| compound | symmetry | theory | remark | result | measured |
|---|---|---|---|---|---|
| intermetallic LuNi5Sn | Pnma | r2SCAN+rVV10 | the magnetic order is undecided | site magnetic moment (max.) 0.38 Bohr magnetons; Js 0.13 T; magnitude of the spin polarisation P at the Fermi energy 21 %; energy of the lowest non-ferromagnetic order relative to the ferromagnetic state -1 meV per magnetic atom | - |
| intermetallic TaCo3Ga2 | P-3m1 | DFT (r2SCAN) | - | site magnetic moment (max.) 0.91 Bohr magnetons; Js 0.32 T; magnitude of the spin polarisation P at the Fermi energy 47 %; energy of the lowest non-ferromagnetic order relative to the ferromagnetic state 49 meV per magnetic atom | - |
| tantalum vanadium phosphide TaV15P64 | C2 | DFT (r2SCAN) | - | site magnetic moment (max.) 1.70 Bohr magnetons; Js 0.00 T | - |
| Ni2GeO4 | Fd-3m | r2SCAN+U+rVV10 | - | site magnetic moment (max.) 1.70 Bohr magnetons; Js 0.00 T; energy of the lowest non-ferromagnetic order relative to the ferromagnetic state -3 meV per magnetic atom | ordered moment 2.2 μB (cubic, for Ni, 4.2 K) |
| Li4Co2Si3O10 | C2/c | r2SCAN+U | - | site magnetic moment (max.) 2.57 Bohr magnetons; Js 0.00 T; energy of the lowest non-ferromagnetic order relative to the ferromagnetic state -1 meV per magnetic atom | - |
| europium telluride Eu2Te5 | Cmcm | r2SCAN+rVV10 | the magnetic order is undecided | site magnetic moment (max.) 6.67 Bohr magnetons; Js 0.34 T; magnitude of the spin polarisation P at the Fermi energy 33 %; energy of the lowest non-ferromagnetic order relative to the ferromagnetic state 0.0 meV per magnetic atom | - |
| Na(O2)2 | P2/m | hybrid DFT (HSE06) | - | site magnetic moment (max.) 0.55 Bohr magnetons; Js 0.00 T; energy of the lowest non-ferromagnetic order relative to the ferromagnetic state -10 meV per magnetic atom | - |
| manganese germanide MnGe | P6/mmm | DFT (r2SCAN) | - | site magnetic moment (max.) 2.43 Bohr magnetons; Js 0.85 T; magnitude of the spin polarisation P at the Fermi energy 27 %; energy of the lowest non-ferromagnetic order relative to the ferromagnetic state 41 meV per magnetic atom | MnGe (B20 cubic, P213): ordered moment 1.83 μB (for Mn, 10 K, neutron powder diffraction); MnGe (cubic B20 (FeSi type), P213): saturation moment per atom 1 μB (ceramic, high-field magnetisation) |